First-principles data

Ni₅PtZn₂ (I4/mmm) by DFT-r2SCAN → net spin moment 0.35 μB/atom
Ra2BiTaO6 (C2) by DFT-HSE06 → volume per atom 16.5 Å3/atom
Ba2AlSbO6 (Fm-3m) by r2SCANh → theoretical E_gap 3.33 eV
Pt₇AgB (F4̄3m) by DFT-r2SCAN → crystallographic density Dx 18.52 g cm⁻³, cohesive energy per atom 5.53 eV atom⁻¹, density of states at the Fermi level 0.98 per eV per atom
Zr₅HgZn₄ (R3̄m) by DFT-r2SCAN → net spin moment 0.00 μB/atom
AgS (P3̄m1) by r2SCAN+D4 → volume per atom 20.4 Å3/atom
Fe(OH)₂F (Cc) by DFT-HSE06 → theoretical E_gap 4.21 eV
chromium(II) chloride (CrCl₂) (Immm) by r2SCAN+U+rVV10 → volume per atom 24.3 Å3/atom [measured: CrCl2 (Pnnm): volume = 22.88 Å³/atom (diffraction)]
trimanganese carbide (Mn₃C) (I4̄2m) by DFT-r2SCAN → largest atomic magnetic moment 2.71 Bohr magnetons, volume magnetization μ0M 0.00 T, magnitude of the spin polarisation P at the Fermi energy 0.0 %, min(E_non-FM) − EFM -170 meV per magnetic atom
OH3Br (R3m) by DFT-PBE → volume per atom 16.9 Å3/atom
YMgPd₂ (Fm3̄m), compare: mixture by PBEsol against the same mixture → PBEsol decomposition energy ΔE_decomp (compound minus competing-phase mixture) 22 meV/atom
Tl₂Hg₃O₄ (C2/c) by DFT-HSE06 → theoretical E_gap 1.53 eV